compound, space group, system, theory, remark, result, expt.
orthorhombic K2PdF3Br, "Amm2, no. 38", -, OFR2, -, enthalpy of formation -2.0 eV atom⁻¹, -
monoclinic Mg2BeO3, "Cc, no. 9", -, MACE-MPA-0 (machine-learned potential), -, enthalpy of formation -2.7 eV atom⁻¹, -
trigonal ZnNiSb2, "P-3m1, no. 164", lattice parameters set to AuNiSb2 values, r2SCAN, -, ρλ perpendicular to the c-axis 14.74 10⁻¹⁶ Ω m²; ρλ along the c-axis 14.35 10⁻¹⁶ Ω m², -
HgCdSSe, P63mc, -, HSE06, without LO-TO splitting, ω_max(Γ) 281 cm^-1, -
monoclinic GaBiS2, "P2/c, no. 13", -, PET-OMat-S (machine-learned potential), without LO-TO splitting, ω_max(Γ) 337 cm^-1, -
cubic NaRhO2, "Fd-3m, no. 227", -, PBEsol, -, enthalpy of formation -1.2 eV atom⁻¹, -
Ni3InSi2, P6/mmm, -, LDA, -, DOS near EF (about ±0.2 eV) 0.294 states/eV per atom, -
rhombohedral ordered Cd0.8Hg0.2S0.8Se0.2, "R3m, no. 160", -, PBEsol, -, mean atomic volume 25 Å³ per atom, -
YSc3Cu4, P4/mmm, -, r²SCAN+rVV10, doubtful: it includes the strain energy of another functional's geometry, enthalpy of formation -0.3 eV atom⁻¹, -
tetragonal AuCu, "I41/amd, no. 141", -, r2SCAN, -, lattice parameter along the a axis 3.799 Å; c-axis lattice parameter 8.115 Å; density ρ 14.77 g/cm3; average nearest-neighbor distance ⟨dNN⟩ 2.686 Å, "AuCu (tetra-auricupride, P4/mmm): density = 15.03 g/cm³"
tetragonal ordered Rb0.5K0.5LiSe, "P4mm, no. 99", -3% (110) biaxial strain, r2SCAN, -, perpendicular strain ε⊥ along the (110) normal 1.343 %, -
tetragonal ScAgMo2O8, "I-4m2, no. 119", P = 7.5 GPa, r2SCAN, -, mean atomic volume 13 Å³ per atom, -
cubic Ca2AuCu, "Fm-3m, no. 225", -, PBEsol, -, Debye temperature from elastic wave velocities 222.0 K, -
Mg3Ca, P63/mmc, -, r2SCAN, -, electron-phonon resistivity at 300 K 13 μΩ·cm, -
trigonal AlB5N6, "P3m1, no. 156", P = 2.5 GPa, PET-OMat-S (machine-learned potential), -, average lattice thermal conductivity at 300 K 193.8 W m⁻¹ K⁻¹; lattice contribution to the thermal conductivity normal to the c axis at 300 K 247.6 W m⁻¹ K⁻¹; c-axis lattice thermal conductivity at 300 K 86.25 W m⁻¹ K⁻¹; Tr(κL)/3 at 300 K with zero isotopic mass variance 240.2 W m⁻¹ K⁻¹, -
trigonal Ga2AlP2As, "P-3m1, no. 164", P = 6 GPa, PBEsol, -, min. optical phonon freq. at Γ (imag. as negative) 92.09 cm^-1, -
orthorhombic PtGeSe, "Pca21, no. 29", -, LDA, -, calculated VBM–CBM gap 0.3 eV, -
rhombohedral ZrSe2, "R-3m, no. 166", -0.75% (0001) biaxial strain, rev-vdW-DF2, -, mean atomic volume 26 Å³ per atom, -
tetragonal Y2NiN2, "I4/mmm, no. 139", -, r2SCAN, -, mean atomic volume 14 Å³ per atom, -
hexagonal Zr4C2SbP, "P-6m2, no. 187", -, r2SCAN, -, electron-phonon resistivity at 300 K 93 μΩ·cm, -
rhombohedral In4BAs5, "R3m, no. 160", lattice parameters set to In4BSb5 values, r2SCAN, without LO-TO splitting, ω_max(Γ) 519 cm^-1, -
cubic MgHfPd2, "Fm-3m, no. 225", -, HSE12+SOC, without LO-TO splitting, ω_max(Γ) 263 cm^-1, -
orthorhombic Nb3In, "Cmcm, no. 63", -, PET-OMat-S (machine-learned potential), -, mean atomic volume 19 Å³ per atom, Nb3In (Pm-3n): volume = 18.64 Å³/atom (diffraction)
monoclinic Gd2Si2O7, "C2/m, no. 12", -, r2SCAN, doubtful, average electron effective mass 1.69 m₀, -